Calculated properties

1. ilmenite nickel titanate (R-3, no. 148), on the r2SCAN+U structure: r2SCANh theoretical lowest direct bandgap 3.80 eV
2. kesterite copper zinc germanium selenide: r2SCAN+rVV10 theoretical lowest direct bandgap 0.33 eV; vs observed: band gap = 1.38 eV (powder, diffuse reflectance)
3. LiCaAlF6 (P-31c): optB88-vdW bulk elastic modulus 72 GPa
4. B2 RuGa (Pm-3m): optB86b-vdW V/N 13.6 A^3/atom; vs observed: volume = 13.64 Å³/atom (diffraction)